Q: What does PET-OMAD-S (machine-learned potential) give for stannite Cu2ZnGeSe4 (space group I-42m) (at 0.5 GPa)?
A: The average volume per atom is 21.2 Å^3/atom.
Experimentally, Cu2ZnGeSe4 (I-42m) at ambient pressure has a volume of 21.73 Å³/atom (diffraction).

Task: estimate the MS-PBEl result for 1T-vanadium(IV) telluride (space group P-3m1) (AFM, alternating (10-10) planes) (remark: doubtful: it includes the strain energy of another functional's geometry).
Answer: energy difference E − EFM (reference initialized as FM) -44.72 meV per V atom

Task: estimate the HSE06+D3 result for SeOH2 (space group Pca21).
Answer: CBM effective mass 0.53 m_0

Q: What does PET-OMat-S (machine-learned potential) give for Mg2Zn3S2Se3 (space group Imm2) (-1% (010) biaxial strain)?
A: The average volume per atom is 23.1 Å^3/atom.

Q: What does HSE06 give for Nb2Ni (space group Fmmm) (on the lattice of Nb2Pd)?
A: The density of states within about 0.2 eV of the Fermi energy is 0.681 states/eV per atom and the mean Fermi velocity ⟨vF⟩ is 5.358 10⁵ m/s.

Task: estimate the r²SCAN result for MnRhAu (space group P4/nmm).
Answer: magnetic moment 1.35 μB/atom

Q: What does r²SCAN give for TaAg2Al2Ge (space group I4/mmm)?
A: The density of states within about 0.4 eV of the Fermi energy is 0.343 states/eV per atom.

Task: estimate the SCAN result for NbSiC2 (space group R3m) (remark: doubtful: it includes the strain energy of another functional's geometry).
Answer: formation enthalpy 0.37 eV per atom

Q: What does PBEsol+D3(BJ) give for C5N4 (space group R3c) (external pressure of 1 GPa) (remark: doubtful)?
A: The orientationally averaged effective hole mass (harmonic average) is 2.594 m_0.

Task: estimate the HSE12s result for Mn5B2 (space group C2/c).
Answer: density of states within about 0.4 eV of the Fermi energy 0.337 states/eV per atom, spin polarisation of the electronic states near the Fermi level -34.60 % and highest spin moment of any atom 4.109 μB

Q: What does PBEsol give for NaHg2GaS4 (space group C2)?
A: The energy relative to the ordered I-42m structure is 22.99 meV/atom.

Q: What does r²SCAN give for SrAg2AuGa4 (space group I4/mmm)?
A: The average volume per atom is 20.9 Å^3/atom.